DFT results

Calculations on Ba₃MgTa₂O₉ [P3̄m1, No. 164] (at 9 GPa) with DFT-r2SCAN yield a mean atomic volume of 13.0 Å³ per atom. In the lab, Ba3MgTa2O9 (P-3m1) at ambient pressure shows a volume of 13.65 Å³/atom (diffraction).

With DFT-r2SCAN, we obtain for V₄WIr₅ [P4/mmm, No. 123] a mean density of states in a window of roughly ±0.2 eV centred on EF of 0.932 states/eV per atom.

Calculations on GaIn₄AsSb₄ [R3m, No. 160] with PET-OMat-S (machine-learned potential) yield a heat of formation of -0.10 eV/atom.

Calculations on Cs₂PbCl₅Br [I4mm, No. 107] with DFT-PBEsol yield a calculated band-gap energy of 1.00 eV.